Simulation summary

rhombohedral Na3Sc2AlSb3H3 in R3 was studied in DFT (r2SCAN) (remark: doubtful), where its average electron effective mass equals 1.47 mₑ. Within DFT-PBEsol, cubic La3AlO in Pm-3m (+3.38% shear strain between [110] and [001]) is found to have a lowest zone-center optical phonon frequency (negative if imaginary) of 87.15 cm⁻¹. monoclinic TaPt5 in C2/m (-1.5% biaxial strain in the (001) plane) was studied in hybrid DFT (HSE06), where its cell volume per atom equals 15.2 Å3/atom. Within PBEsol+D3, trigonal GaSnSe3 in P-31m is found to have a D(E) averaged from about 0.2 eV below to about 0.2 eV above EF of 0.085 states/eV per atom. Within DFT-PBEsol, monoclinic In2Cu in C2/c is found to have a cell volume per atom of 19.7 Å3/atom. Within HSE12s+SOC, LuCuSn in P63/mmc is found to have a cell volume per atom of 21.1 Å3/atom. orthorhombic BaPtAu4 in Cmmm was studied in HISS, where its cell volume per atom equals 21.5 Å3/atom. trigonal ZrSn2S4Se2 in P3m1 (at 3 GPa) was studied in r2SCAN+D3(BJ), where its relative change in volume ΔV/V0 equals -7.377 %. tetragonal RbCsZnO2 in I4mm was studied in DFT-PBEsol, where its lowest zone-center optical phonon frequency (negative if imaginary) equals 52.19 cm⁻¹. δ-yttrium dihydride in Fm-3m was studied in SevenNet-l3i5 (machine-learned potential), where its cell volume per atom equals 11.8 Å3/atom. Measurements on it find a volume of 12.02 Å³/atom (diffraction). Within GW (G0W0 from HSE06), tetragonal aluminum tetraoxycarbide in I-4 is found to have a computed band gap of 5.84 eV. Within CAM-B3LYP+SOC, rhombohedral In2Al2P3As in R3m is found to have a computed band gap of 4.11 eV. cubic FeCoAl2 in Fm-3m was studied in DFT (LDA), where its lowest zone-center optical phonon frequency (negative if imaginary) equals 247.0 cm⁻¹. monoclinic BeCu2BrCl3 in Cm was studied in DFT (r2SCAN), where its hole effective mass (harmonic mean over directions) equals 1.940 mₑ, its ω_max(Γ) of the simulation cell equals 530.5 cm⁻¹ and its alloy formation enthalpy from the I-42m parent compounds BeCu2Cl4 and BeCu2Br4 equals 2.453 meV atom⁻¹. Within hybrid DFT (HSE06), CuGaSSe in I212121 (on the lattice of CuInSSe) is found to have a computed smallest direct gap of 1.219 eV. Experimentally, unstrained CuGaSSe (I-42d) has an optical gap of 1.92 eV (absorption). trigonal Ba2SH2 in P-3m1 (at 6 GPa) was studied in MN15-L, where its computed band gap equals 1.77 eV. Within DFT-PBEsol, MgZn5S2Se2Te2 in P1 (remark: doubtful) is found to have an orientationally averaged electronic relative permittivity εr,∞ of 7.154 and a long-wavelength refractive index n∞ averaged over polarisation directions of 2.675. trigonal AlPSnS in P3m1 was studied in vdW-DF3-opt1 (remark: without LO-TO splitting), where its ω_max(Γ) equals 377 cm⁻¹. Within hybrid DFT (HSE06), tetragonal Ca5Se4Te in I4/m is found to have a computed band gap of 2.83 eV. Within hybrid DFT (HSE06), CaMg5As4 in P-3m1 (-4.5% biaxial strain in the (10-10) plane) is found to have a computed band gap of 1.27 eV. trigonal InGaSe2 in P3m1 (at 1 GPa) was studied in HSE06+D3, where its lowest zone-center optical phonon frequency (negative if imaginary) equals 18.51 cm⁻¹. tetragonal CsRbMg2Sb2 in P4mm was studied in DFT-PBEsol, where its cell volume per atom equals 34.5 Å3/atom. Within HSEsol+SOC, Ag2SiO3 in P21/c is found to have a computed smallest direct gap of 1.728 eV. Within DFT (r2SCAN), Ga3AsN2 in I-4m2 is found to have a cell volume per atom of 14.6 Å3/atom.